First-principles data

compound	symmetry	functional	result	expt.
Fe1 Pd1 Pt2	No. 47	EAM (force field)	shear modulus (Hill average) 66.55 GPa; Young's modulus (Hill average) 183.7 GPa; Poisson's ratio (Hill average) 0.380; longitudinal speed of sound in a polycrystal 4.551 km/s; transverse speed of sound in a polycrystal 2.002 km/s; elastic Debye temperature 280.4 K	-
C2 Hf1 Ti1	No. 59	SevenNet-l3i5 (machine-learned potential)	shear modulus (Hill average) 173.3 GPa; Young's modulus (Hill average) 419.3 GPa	-
Be1 Cu1 N1	No. 14	PET-MAD-S 1.6 (machine-learned potential)	shear modulus (Hill average) 47.91 GPa; Young's modulus (Hill average) 129.4 GPa; Poisson's ratio (Hill average) 0.351; longitudinal speed of sound in a polycrystal 6.581 km/s; transverse speed of sound in a polycrystal 3.154 km/s; elastic Debye temperature 490.9 K	-
Hf1 O8 Si1 Zr2	No. 21	MACE-MPA-0 (machine-learned potential)	shear modulus (Hill average) 50.27 GPa; Young's modulus (Hill average) 137.8 GPa; Poisson's ratio (Hill average) 0.370; longitudinal speed of sound in a polycrystal 6.676 km/s; transverse speed of sound in a polycrystal 3.032 km/s; elastic Debye temperature 431.9 K	-
sodium lanthanum titanate	No. 225	MACE-MPA-0 (machine-learned potential)	shear modulus (Hill average) 102.6 GPa; Young's modulus (Hill average) 260.7 GPa; energy relative to the P4/mmm structure 38.47 meV/atom; Poisson's ratio (Hill average) 0.271; longitudinal speed of sound in a polycrystal 8.132 km/s; transverse speed of sound in a polycrystal 4.559 km/s	-
Ge6 Si5 Sn1	No. 25	GFN1-xTB (tight binding)	shear modulus (Hill average) 36.04 GPa; Young's modulus (Hill average) 93.22 GPa; Poisson's ratio (Hill average) 0.293; Vickers hardness (empirical estimate) 5.442 GPa; longitudinal speed of sound in a polycrystal 5.520 km/s	-
2H-WS2	P63/mmc	rev-vdW-DF2	shear modulus (Hill average) 43.12 GPa; Young's modulus (Hill average) 104.2 GPa; elastic constant C11 242.0 GPa; elastic constant C12 52.98 GPa; elastic constant C13 10.66 GPa	WS2 (P63/mmc): Young's modulus = 302.4 GPa (monolayer)
As1 In2 Sb1	No. 115	PET-OMAD-S (machine-learned potential)	shear modulus (Hill average) 21.52 GPa; Young's modulus (Hill average) 55.72 GPa; elastic constant C11 79.18 GPa; elastic constant C12 19.84 GPa; elastic constant C13 36.16 GPa; elastic constant C33 64.22 GPa	-
Cd1 S5 Zn4	No. 160	PET-OMAD-S (machine-learned potential)	shear modulus (Hill average) 29.08 GPa; Young's modulus (Hill average) 76.79 GPa; elastic constant C11 110.1 GPa; elastic constant C12 53.63 GPa; elastic constant C13 44.22 GPa; elastic constant C33 137.7 GPa	-
zinc-blende GaP	F-43m	PET-OMAD-S (machine-learned potential)	shear modulus (Hill average) 45.11 GPa; Young's modulus (Hill average) 113.6 GPa; elastic constant C11 119.0 GPa; elastic constant C12 58.14 GPa; elastic constant C44 58.74 GPa; Poisson's ratio (Hill average) 0.259	shear modulus = 55.3 GPa (isotropic average of measured elastic constants), Young's modulus = 140 GPa, C11 = 141 GPa, C12 = 62.03 GPa (zinc blende, 300 K), C44 = 70.47 GPa (single crystal, 300 K), Poisson's ratio = 0.31 (single crystal)
Cs2NaSbCl6 double perovskite	Fm-3m	PET-MAD-S 1.6 (machine-learned potential)	shear modulus (Hill average) 11.84 GPa; Young's modulus (Hill average) 29.87 GPa; elastic constant C11 43.01 GPa; elastic constant C12 9.81 GPa; elastic constant C44 9.41 GPa; Poisson's ratio (Hill average) 0.262	-
Hg1 Se1 Te5 Zn5	No. 156	Stillinger-Weber (force field)	shear modulus (Hill average) 20.15 GPa; Young's modulus (Hill average) 53.65 GPa; elastic constant C11 77.34 GPa; elastic constant C12 39.73 GPa; elastic constant C13 38.68 GPa; elastic constant C33 89.75 GPa	-